AM05 gives rock-salt NbC in Fm-3m (biaxially strained by +1.6% in the (111) plane, cell otherwise fixed) a near-Fermi-level density of states (DOS, window half-width ≈ 0.2 eV) of 0.378 states/eV per atom, a mean magnitude of the group velocity on the Fermi surface of 7.821 10⁵ m/s, a Drude ħω_p (rms average over x, y and z) of 7.328 eV, an intraband plasma frequency ωp (E ∥ ab) of 7.277 eV, a ħω_p,c of 7.427 eV and a direction-averaged ρλ of 7.270 10⁻¹⁶ Ω m².

DFT-PBE gives gamma-TiAl (ε_[110] = -0.8%, uniaxial) a near-Fermi-level density of states (DOS, window half-width ≈ 0.2 eV) of 0.898 states/eV per atom and a mean magnitude of the group velocity on the Fermi surface of 3.702 10⁵ m/s.

DFT (LDA) predicts that breithauptite (NiSb) in P63/mmc (+3% uniaxial strain along [0001], other dimensions held) has a near-Fermi-level density of states (DOS, window half-width ≈ 0.2 eV) of 0.468 states/eV per atom, a mean magnitude of the group velocity on the Fermi surface of 6.555 10⁵ m/s, a strain-induced change in total energy of 9.126 meV per atom and an applied uniaxial stress (σ > 0 for tension) of 5.929 GPa.

DFT (LDA) predicts that face-centered cubic Ti (biaxially strained by +1.6% in the (111) plane) has a near-Fermi-level density of states (DOS, window half-width ≈ 0.2 eV) of 1.706 states/eV per atom, a mean magnitude of the group velocity on the Fermi surface of 3.492 10⁵ m/s, a Drude ħω_p (rms average over x, y and z) of 5.948 eV, an intraband plasma frequency ωp (E ∥ ab) of 5.989 eV, a ħω_p,c of 5.865 eV and a direction-averaged ρλ of 5.352 10⁻¹⁶ Ω m². Measurements on unstrained Ti (P63/mmc) find a plasma energy of 2.52 eV (Drude fit by eye to infrared optical constants).

DFT-PBEsol gives CsCl-type ScRu a near-Fermi-level density of states (DOS, window half-width ≈ 0.2 eV) of 0.958 states/eV per atom, a mean magnitude of the group velocity on the Fermi surface of 5.121 10⁵ m/s, a Hill-averaged shear modulus GH of 57.44 GPa, an aggregate Young's modulus Y (VRH) of 153.6 GPa, a second-order elastic constant C11 of 257.2 GPa and a second-order elastic constant C12 of 106.9 GPa. As measured, it has a Young's modulus of 155 GPa (B2).

LDA (VWN) gives SnP3 in R-3m a near-Fermi-level density of states (DOS, window half-width ≈ 0.2 eV) of 0.235 states/eV per atom.

rev-vdW-DF2 predicts that C15 ZrW2 (biaxially strained by +1% in the (110) plane, cell otherwise fixed) has a near-Fermi-level density of states (DOS, window half-width ≈ 0.2 eV) of 0.471 states/eV per atom.

DFT-PBEsol gives Cu3Au-type ZrIr3 (biaxially strained by -1.5% in the (001) plane) a near-Fermi-level density of states (DOS, window half-width ≈ 0.2 eV) of 0.639 states/eV per atom, a mean magnitude of the group velocity on the Fermi surface of 5.509 10⁵ m/s, a Drude ħω_p (rms average over x, y and z) of 6.362 eV, an intraband plasma frequency ωp (E ∥ ab) of 6.435 eV, a ħω_p,c of 6.215 eV and a direction-averaged ρλ of 7.803 10⁻¹⁶ Ω m².